Computed values

crystal; space group; system; observed; method; remark; result
Cu2ZnAlSe4; I-42m; neutral Zn-on-Se antisite, 32-atom cell; -; GAM; -; average DOS within approximately ±0.4 eV of the Fermi level 0.398 states/eV per atom
ZrCo2BSi; I4mm; Zn at the Co position (Zn_Co), 1 in 10; -; r2SCAN; -; energy of substitution 1.3 eV
Zr7C2N5; C2/m; neutral H interstitial, 42-atom cell, from the pure elements; -; LDA; doubtful: it includes the strain energy of another functional's geometry; energy of formation 0.6 eV
Sr4Mn3ReSi4; I-42m; -; -; r2SCAN; -; "longitudinal wave speed cL in a polycrystal 3.694 km s⁻¹; polycrystalline transverse sound velocity 2.378 km s⁻¹; ΘD (elastic) 263.9 K"
intermetallic Rh3Sn4(10-11) surface; R-3m; 10.5 Å film; -; r2SCAN+rVV10; -; surface energy per unit area 1.3 J m-2
intermetallic ZrNb2Mo(110) surface; P4/mmm; 6.8 Å film; -; HSE03; -; average DOS within approximately ±0.2 eV of the Fermi level 1.019 states/eV per atom
intermetallic MnFe4PtNi2(010) surface; Cm; 6.8 Å film; -; PBEsol; -; net spin moment 2.1 μ_B/atom
L12 Fe3Pd; -; -; volume = 13.91 Å³/atom (diffraction); MACE-MPA-0 (machine-learned potential); -; volume per atom 13 A^3/atom
KAuI4O12; P1; Sn substituting for I (site 3 of 4), 12.5% Sn; -; CAM-B3LYP; -; "computed occupied-unoccupied gap 4.220 eV; net spin magnetisation per cell 1 μB; maximum site-projected spin moment 0.322 μB"
Rb2NbVO2I8; P-1; -; -; r2SCAN+D3(BJ); -; "ρ_calc 4.900 g/cm^3; mean nearest-neighbour (NN) spacing 2.639 Å; cell parameter a 7.517 Å; b-axis lattice constant 7.662 Å; c-axis length 9.447 Å; average distance from V to its 2 nearest neighbors 1.838 Å"
chalcopyrite zinc silicon arsenide; -; B dopant on a Zn site, site fraction 1/8; -; PBEsol; -; energy of substitution 2.0 eV
intermetallic ScRu2Bi(110) surface; Fm-3m; 9.1 Å film; -; LDA; -; vacuum work function 4.0 eV
ScNb2O6; P21/c; (001) surface, 5.7 Å film; -; HSE06; -; computed energy gap 0.0 eV
ScCuOS; R-3m; (11-20) surface, 3.6 Å film; -; HSE06; -; valence band maximum below the vacuum level 5.6 eV
NiPo; P63/mmc; (10-10) surface, 7.2 Å film; -; PBEsol; -; surface energy per unit area 0.6 J m-2
indium aluminum phosphide (InAl2P3); Cc; -; -; r2SCAN+D3(BJ); -; electron effective mass 0.34 m_e
Nb4CoIr3Pb4; P-43m; -; -; r2SCAN; -; electron effective mass 0.28 m_e
silver sulfide (AgS2); Cc; neutral Ag on the S site (Ag_S) (site 4 of 4), 36-atom cell; -; vdW-DF2; -; "computed maximum gap around the Fermi energy 0.844 eV; computed occupied-unoccupied gap 0.000 eV"
InTeS; Cmcm; (001) surface, 14.2 Å film; -; HSE06; -; vacuum work function 5.0 eV
potassium thallium chloride (KTlCl2); R3m; (11-20)-oriented surface, 8.7 Å film; -; r2SCAN+SOC; -; EA 1.9 eV
zirconium titanium gallium antimonide (Zr3Ti3GaSb2); P-62m; -; -; r2SCAN; -; formation energy -0.7 eV atom⁻¹
Ge2STe(110) surface; P2_1/m; 9.9 Å film; -; LDA; -; valence band maximum below the vacuum level 5.2 eV
MgTiIrPt; I-4m2; -; -; PBEsol; -; computed energy gap 0.0 eV
dilithium tungstate(IV); -; (100)-oriented surface, 9.8 Å film; bulk Li2WO4 (R-3): optical gap = 4.1 eV (direct-transition Tauc fit, Kubelka-Munk Tauc plot); PBEsol; -; computed energy gap 3.7 eV
cupric sulfate (CuSO4); P2_1/m; sheet, 1 layer; -; r2SCAN+D3(BJ); not the ground state; computed energy gap 1.2 eV
magnesium boronitride (Mg3BN3); P4/mmm; -; -; HSE06; -; "computed maximum gap around the Fermi energy 1.200 eV; computed occupied-unoccupied gap 1.200 eV"
intermetallic CoV(110) surface; Pm-3m; 8.1 Å film; -; optB88-vdW; doubtful: it includes the strain energy of another functional's geometry; surface energy per unit area 2.5 J m-2
intermetallic Ta4W5; P-3m1; -; -; SOGGA; doubtful: it includes the strain energy of another functional's geometry; formation energy -0.1 eV atom⁻¹
rinneite K3NaFeCl6; -; -; -; N12; -; maximum site-projected spin moment 3.432 μB
intermetallic Hf2Ru(110) surface; P4/mmm; 4.5 Å film; -; PBEsol; -; vacuum work function 4.0 eV
hafnium tantalum germanide (HfTa2Ge2); P4/mbm; -; -; PET-MAD-S 1.6 (machine-learned potential); -; "C44 86.28 GPa; highest Γ-point phonon frequency of the simulation cell 265.4 cm⁻¹; polycrystalline Poisson's ratio ν (Hill average) 0.281; longitudinal wave speed cL in a polycrystal 4.441 km s⁻¹; polycrystalline transverse sound velocity 2.453 km s⁻¹; ΘD (elastic) 316.0 K"
Y6SbTe3S2(010) surface; C2/m; 12.3 Å film; -; HISS; -; computed energy gap 0.0 eV